Calculated properties

Formula  Symmetry  Case  experiment  Theory  Remark  Maximum zone-center phonon frequency (no LO-TO splitting) [1/cm]
orthorhombic Cu₂GeS₂Se  Imm2  -0.5% equibiaxial strain in (001)  -  MACE-MPA-0 (machine-learned potential)  without LO-TO splitting  330
Sc3Ru2Zn  P4/mmm  -  -  PET-OMat-S (machine-learned potential)  without LO-TO splitting  276
trigonal CrMoSi₄C₆  P3m1  -  -  PET-OMat-S (machine-learned potential)  without LO-TO splitting  789
AgInCl4  I-4  at 3 GPa  -  PBEsol  without LO-TO splitting  321
trigonal Ga₅AlP₄As₂  P3m1  -2% [11-20] uniaxial strain  -  PBEsol  without LO-TO splitting  457
tetragonal MgLaPt  P4/nmm  -  -  MACE-MPA-0 (machine-learned potential)  without LO-TO splitting  275
tetragonal Ga₂GeSe  I-42d  P = 4 GPa  -  r2SCAN  without LO-TO splitting  315
orthorhombic CoTeI  Pmmn  +0.8% [100] uniaxial strain  -  rVV10  without LO-TO splitting  229
SrAsH  R3m  -  -  PBEsol  without LO-TO splitting  1867
BiIn2ScTe6  Cm  -  -  rVV10  without LO-TO splitting  197
trigonal zinc telluride (ZnTe)  P3m1  -  ZnTe (zinc blende, F-43m): highest zone-centre phonon = 177 cm⁻¹ (single crystal, 300 K, off-resonance Raman)  Stillinger-Weber (force field)  without LO-TO splitting  280
tetragonal HfTiAu₂  P4mm  -  -  PBEsol  without LO-TO splitting  254
RbAgZrF6  P312  -  -  r2SCAN  without LO-TO splitting  565
trigonal In₂Al₄AsSb₅  P3m1  keeping the Ga₂Al₄AsSb₅ lattice  -  PET-OMat-S (machine-learned potential)  without LO-TO splitting  361
tetragonal Cu₂InAlSe₄  I-4  -  -  r2SCAN  without LO-TO splitting  343
trigonal HfZrTiSe₆  P312  P = 1.5 GPa  -  rVV10  without LO-TO splitting  248